Computed values

| formula | space group | functional | remark | volume per atom [A^3/atom] | experiment |
|---|---|---|---|---|---|
| triclinic W2Ru3Ni | P1 | r2SCAN+rVV10 | - | 13.8 | - |
| MgZnSi2O6 | C2/c | r2SCAN+rVV10 | - | 10.7 | - |
| monoclinic Ni5Pd3B4 | Cm | MACE-MPA-0 (machine-learned potential) | - | 10.7 | - |
| Hf2Te3 | P21/m | PET-OMAD-S (machine-learned potential) | - | 26.5 | - |
| orthorhombic Hf3Ga3AlTl5 | F222 | BEEF-vdW | - | 21.7 | - |
| monoclinic Hf3Pt2Se10 | C2/m | r2SCAN+D3(BJ) | - | 24.2 | - |
| monoclinic InB4P3Sb2 | Cm | r2SCAN+rVV10 | - | 16.7 | - |
| orthorhombic CuSiO3 | Pmma | r2SCAN+D3(BJ) | not the ground state | 11.2 | CuSiO3 (R-3): volume = 15.50 Å³/atom (diffraction) |
| MnFe4Co | P3m1 | PBEsol | - | 9.9 | - |
| MnW3Fe2B4 | Amm2 | PBEsol | - | 9.9 | - |
| monoclinic Ta12FeOsRu2 | Cm | HSE06 | - | 16.5 | - |
| monoclinic Hf2TiN2 | C2/m | PBEsol | - | 12.8 | - |
| rhombohedral Ba3Be3AsP2H3 | R3 | HSE06 | - | 17.5 | - |
| monoclinic In2S3 | Cm | HSE06+D3 | - | 23.2 | In2S3 (R-3c): volume = 21.83 Å³/atom (diffraction) |
| monoclinic Au4Ag2Sn3 | C2/m | BEEF-vdW | - | 21.8 | - |
| orthorhombic WMoIrAg | Pmm2 | r²SCAN | - | 15.5 | - |